{"formula": "CdZnO2", "sg": "R3m", "xc": "DFT (PBE)", "elastic stiffness constant C44 [GPa]": 19.39, "VRH Poisson's ratio": 0.387, "isotropic aggregate VP [km/s]": 4.789, "transverse elastic wave velocity in the polycrystal [km/s]": 2.058, "elastic Debye temperature θD [K]": 284.2}
{"formula": "Br1 Cs2 I1", "sg": "P4/mmm", "xc": "DFT (PBE)", "volume per atom [Å^3/atom]": 46.6}
{"formula": "Zn4S2SeTe", "sg": "Pmm2", "case": "-1% biaxial strain in the (010) plane", "xc": "TPSS", "remark": "doubtful", "directional harmonic mean hole mass ⟨1/mh*⟩⁻¹ [m₀]": 0.307}
{"formula": "dhcp Al", "case": "(0001) in-plane biaxial strain of +2%", "xc": "r2SCAN meta-GGA", "lowest zone-centre optic mode frequency (negative when imaginary) [cm^-1]": 100.4}
{"formula": "Mo1 Se2", "case": "sheet, ε_biax = -1% in plane", "xc": "DFT (PBEsol)", "remark": "without LO-TO splitting", "highest-frequency Γ mode without LO–TO splitting [cm^-1]": 359}
{"formula": "Al1 B1 N2", "case": "sheet", "xc": "PBE+D3", "average in-plane Young's modulus Y2D [N/m]": 148.3}
{"formula": "cubic SrSnO₃", "sg": "Pm3̄m", "xc": "DFT (PBEsol)", "volume per atom [Å^3/atom]": 13.4, "lab value": "SrSnO3 (Pnma): volume = 13.13 Å³/atom (diffraction)"}
{"formula": "cubic CdSe", "sg": "F4̄3m", "xc": "DFT (PBEsol)", "volume per atom [Å^3/atom]": 28.2, "lab value": "CdSe (P63mc): volume = 28.05 Å³/atom (diffraction)"}